DFT results

Compound; Symmetry; Case; Functional; Remark; Result; experiment
Nb₈Pd; -; (001) thin film, thickness ≈ 14 Å, indexed as {110} in the underlying cubic cell; PBEsol+DMFT; -; "largest local d moment surviving at long times in the paramagnet 0.169 Bohr magnetons; largest instantaneous d-shell magnetic moment 1.779 Bohr magnetons; quasi-particle mass in units of the bare band mass 1.123"; -
Co₃Sn₇; Im-3m; neutral V_Sn (4-fold site), Co-rich limit, 40-atom supercell; HSE06 hybrid DFT; doubtful: it includes the strain energy of another functional's geometry; defect formation energy 1.16 eV; -
Sr₉In₃O₂; P-3m1; -; HSE12; -; N(E) within ~0.4 eV of EF 0.658 states/eV per atom; -
Ca₃MgNb₂N₆; P1; -; MS1; doubtful: this method may have relaxed the cell to another structure than the given one; effective mass of electrons 2.04 mₑ; -
shcherbinaite (vanadia); -; (100)-oriented surface, slab thickness = 7.1 Å; HSE06 hybrid DFT; -; calculated minimum direct band gap 4.018 eV; bulk V2O5 (Pmmn): smallest direct gap 2.3 eV (powder, diffuse reflectance)
CdS (cadmium(II) sulfide); R3m; (11-20)-oriented surface, slab thickness = 6.2 Å; DFT-LDA; -; electron affinity χ 4.34 eV; CdS (P63mc): electron affinity 4.5 eV (approximate value)
layered lithium niobite; -; -; LMBJ; -; "calculated largest energy gap near the Fermi level 1.950 eV; calculated energy of the lowest unoccupied state relative to the highest occupied state 1.950 eV"; -
La₂PtPd₅; Pbam; neutral La_Pd (site 1 of 3), 32-atom supercell, referenced to the pure elements; r2SCAN+SOC; doubtful: it includes the strain energy of another functional's geometry; defect formation energy 1.28 eV; -
Sr2SnS3; C2/c; (110) surface, 10.8 Å film; PBEsol+D3(BJ); -; ionisation energy 4.06 eV; -
Pb₃Sn₂Se₅; R-3m; (11-20)-oriented surface, slab thickness = 4.3 Å; HSE06 hybrid DFT; -; ionisation energy 5.01 eV; -
YScN₂; C2/m; (010)-oriented surface, slab thickness = 9.9 Å; HSE03; -; electron affinity χ 2.10 eV; -
W3MoSe5Te3; P1; neutral W vacancy (next to 3 Se and 3 Te), 24-atom cell, from the pure elements; MS2; doubtful: it includes the strain energy of another functional's geometry; defect formation energy 3.44 eV; -
Co₂Al₅; P6₃/mmc; Pd_Al (next to 6 Al and 6 Co), 1 out of 20; MS0; -; N(E) within ~0.4 eV of EF 0.356 states/eV per atom; -
PdNi2Ge2Si; P4mm; -; r2SCAN+rVV10; -; cell volume per atom 13.8 Å³ per atom; -
Cu2ZrSSeTe; C2/m; (001) surface, 14.0 Å film; HSEsol; -; calculated bandgap energy 0.96 eV; -
Ba₅Sb₄; Cmce; (001)-oriented surface, slab thickness = 18.0 Å; sX-LDA; -; calculated bandgap energy 0.77 eV; -
Y₃Pt₂AgIn₃; P-62m; (10-10)-oriented surface, slab thickness = 13.3 Å; TM; doubtful: it includes the strain energy of another functional's geometry; surface energy 1.64 J/m²; -
Sb₄S₂SeTe₃; Cm; two-dimensional structure, 2 monolayers; HSE06+D3(BJ); doubtful; electron affinity χ 5.81 eV; -
Pd₆AuSb₂; C2/m; (010)-oriented surface, slab thickness = 6.2 Å; DFT (PBEsol); -; surface energy 1.29 J/m²; -
ordered Ga₀.₆Al₀.₄As; I-4m2; (100)-oriented surface, slab thickness = 6.0 Å; TM; -; electron affinity χ 4.91 eV; -
YScIn₆; P4/mmm; Cd_In (next to 8 In and 4 Y), 1 out of 24; HSE06 hybrid DFT; -; ΔE_sub 0.10 eV; -
wurtzite-stannite Cu₂CdSiS₄; -; As_S (site 1 of 3), 1 out of 16; HSE06 hybrid DFT; -; "calculated largest energy gap near the Fermi level 1.314 eV; calculated energy of the lowest unoccupied state relative to the highest occupied state 0.632 eV; net spin magnetic moment per cell 1 Bohr magnetons; max. atomic spin moment ms 0.216 Bohr magnetons"; undoped Cu2CdSiS4 (wurtz-stannite, Pmn21): band gap 2.45 eV (300 K, indirect)
Sc₃Co₂Pd; P4/mmm; -; r2SCAN meta-GGA; -; net magnetic moment μ 0.16 μB per atom; -
rhombohedral potassium niobium oxide; -; Lu_K, 1 out of 7; r2SCAN meta-GGA; -; "calculated largest energy gap near the Fermi level 2.397 eV; calculated energy of the lowest unoccupied state relative to the highest occupied state 0.000 eV"; -